{"compound": "calcium titanate-type magnesium aluminate", "system": "+1% axial strain along [001] at fixed cross-section", "method": "r²SCAN", "remark": "without LO-TO splitting", "highest-frequency Γ mode without LO–TO splitting [cm^-1]": 789, "observed": "unstrained MgAl2O4 (cubic spinel, Fd-3m): highest zone-centre phonon = 782 cm⁻¹ (single crystal, Raman spectroscopy)"}
{"compound": "CoGe2 (cobalt digermanide)", "space_group": "Fm-3m, #225", "method": "HSE", "remark": "without LO-TO splitting", "highest-frequency Γ mode without LO–TO splitting [cm^-1]": 234}